Computed values

hexagonal cadmium telluride by PET-OMAD-S (machine-learned potential) → V/N 34.3 Å³ per atom [experiment: CdTe (F-43m): volume = 34.01 Å³/atom (diffraction)]
Cd$_2$Cs$_2$Cl$_3$Br$_3$ (Pmm2, orthorhombic) by r²SCAN → CBM effective mass 0.23 m_0
Sc2GaAlN4 (P3m1), -2% biaxial strain in the (0001) plane by PBEsol → strain energy 8.409 meV atom⁻¹, mean in-plane stress (negative in compression) -5.542 GPa
Ga2Al3SbAs4 (I-4m2) by LDA → directional harmonic mean hole mass ⟨1/m$_h$*⟩⁻¹ 0.148 m_0
CdZnTe2 (P3m1) by PBEsol+U (remark: without LO-TO splitting) → ω$_{max}$(Γ) 176 cm^-1
antifluorite magnesium plumbide, at 2 GPa by PBEsol → average DOS within approximately ±0.2 eV of the Fermi level 0.079 states/eV per atom
TiPbO$_2$S (P4mm, tetragonal) by PBE → V/N 17.2 Å³ per atom
Zr$_2$TiHfO$_8$ (C222, orthorhombic) by HSE06 → calculated minimum direct band gap 4.666 eV